Calculated properties

We ran HSE12s+SOC on the (001) surface of ScPtAl (space group Pnma) (15.0 Å film) and found that its calculated band-gap energy is 0.00 eV.
We ran DFT-PBEsol on LaAsS(0 1 0) surface (space group Pnma) (slab thickness = 7.9 Å) (remark: doubtful: the gap is so narrow that the bands may be crossed or inverted) and found that its calculated band-gap energy is 0.07 eV.
When the (1 0 1) face of anatase (titanium dioxide) (slab thickness = 7.0 Å) is calculated with PBEsol+DMFT, the calculated band-gap energy is 4.32 eV. Experiment gives bulk TiO2 (anatase, I41/amd) a band gap of 3.3 eV (powder, UV-vis diffuse reflectance).
We ran HSEsol on ZnLiKTe2(1 0 0) surface (space group I-4m2) (slab thickness = 4.3 Å) and found that its calculated band-gap energy is 2.72 eV.
When a sheet of ScSiTe3 (space group P-31m) (1 layer) is calculated with HSE06+D3, the calculated band-gap energy is 1.33 eV.
When a sheet of As3Se4 (space group R-3m) (1 layer) is calculated with HSE06+D3(BJ), the calculated band-gap energy is 0.00 eV.
When the (110) surface of Ga-III (space group I4/mmm) (18.0 Å film) is calculated with DFT-HSE06, the calculated band-gap energy is 0.00 eV. Experimentally, bulk Ga (phase not stated) has a band gap of 0 eV (a metal, no gap).
When Hf3Sc2YN6(0 1 0) surface (space group C2/m) (slab thickness = 9.6 Å) is calculated with DFT-r2SCAN, the calculated band-gap energy is 0.00 eV.